r2SCAN meta-GGA gives molybdenum mononitride (space group I41md) a formation energy of -0.4 eV/atom. In the lab, MoN (phase not stated) shows a formation enthalpy of -70 kJ/mol.
r2SCAN+rVV10 predicts that Rb3Cu2Cl7 (space group Ccce) has an average volume per atom of 26 Å³ per atom. Experimentally, it has a volume of 26.95 Å³/atom (diffraction).
DFT (PBE) predicts that ZrOsSi (space group P-62m) has a formation energy of -0.8 eV/atom.
HSE06 hybrid DFT gives lithium metatitanate (space group P3112) a K_HSE06 of 147 GPa, a G_HSE06 of 104 GPa and a Young's modulus E from the HSE06 hybrid functional of 253 GPa.
HSE06 hybrid DFT gives Cs2S3 (space group Cmc21) a computed Eg (direct) of 2.47 eV.
r2SCAN meta-GGA gives KBe2(BO3)F2 (space group R32) a formation energy of -3.0 eV/atom.
r2SCAN meta-GGA gives Ra2AgO3 (space group Immm) an O2 release energy of 2.60 eV per molecule and a weight fraction released as O2 in the first step of 2.6 %.
RPBE predicts that Y2Rh3Si (space group R-3m) (compare: mixture) has a volume V from the Hammer–Hansen–Nørskov functional (RPBE) of 17.88 Å³ per atom and a RPBE formation energy of -0.928 eV/atom.
r2SCAN meta-GGA gives TmMn6Ge6 (space group P6/mmm) an average volume per atom of 14 Å³ per atom. As measured, it has a volume of 14.71 Å³/atom (diffraction).
r2SCAN meta-GGA gives ReTeSe (space group F-43m) a computed Eg (direct) of 0.74 eV.
r2SCAN+U gives Li5V3Te7O30 (space group P1) an average volume per atom of 11 Å³ per atom.
DFT (PBE) predicts that Ti6NiTe (space group Pm-3) has a formation energy of -0.3 eV/atom.
r2SCAN meta-GGA predicts that USb2O6 (space group C2/m) has an average volume per atom of 15 Å³ per atom. Measurements on it find a volume of 14.96 Å³/atom (diffraction).
r2SCAN meta-GGA gives UFeSi (space group Pnma) an average volume per atom of 16 Å³ per atom. Experiment gives it a volume of 16.23 Å³/atom (diffraction).
r2SCAN meta-GGA predicts that NpIr2Si2 (space group I4/mmm) has a mass per unit volume of 12.92 g/cm³, an energy relative to competing phases of 182 meV/atom, a cohesive energy (E_coh) of 6.44 eV/atom and a density of states at the Fermi level of 0.61 per eV per atom.
r2SCAN meta-GGA predicts that Dy2OS2 (space group P21/c) (remark: 4f levels left out) has a computed bandgap of 2.9 eV.
r2SCAN+U gives CaVF5 (space group C2/c) an average volume per atom of 15 Å³ per atom.
r2SCAN+rVV10 gives barium iron arsenide (space group I4/mmm) a largest site-resolved magnetic moment of 2.88 μB, a saturation magnetisation μ_0M_s of 0.00 T, a spin polarization ratio at the Fermi energy (absolute value) of 0.0 % and a magnetic energy difference ΔE = E_other − EFM (lowest-energy other order) of -271 meV per magnetic atom. As measured, BaFe2As2 (I4/mmm) has an ordered moment of 0.87 μB (for Fe, in the orthorhombic phase that forms on cooling, at 5 K, by neutron diffraction, on a powder).
DFT (PBE) gives ScNiCuGa (space group F-43m) a net magnetization of 0.0 μB per atom.
r2SCAN meta-GGA predicts that Cs5Cd2Tl11 (space group Amm2) has a mass per unit volume of 7.39 g/cm³, an energy relative to competing phases of -26 meV/atom, a cohesive energy (E_coh) of 1.76 eV/atom and a density of states at the Fermi level of 0.25 per eV per atom.
r2SCAN meta-GGA predicts that LiBaBr3 (space group Cmcm) has a formation energy of -2.2 eV/atom.
r2SCAN+U predicts that Li5Co2F12 (space group P312) (remark: the magnetic order is undecided) has a largest site-resolved magnetic moment of 3.15 μB.
r2SCAN+rVV10 predicts that zinc hydroxide fluoride (space group P3m1) has a mass per unit volume of 4.45 g/cm³, an energy relative to competing phases of 41 meV/atom and a cohesive energy (E_coh) of 3.75 eV/atom.
r2SCAN+rVV10 gives Ba2ScAlTe2Se3 (space group Cmc21) a formation energy of -1.7 eV/atom.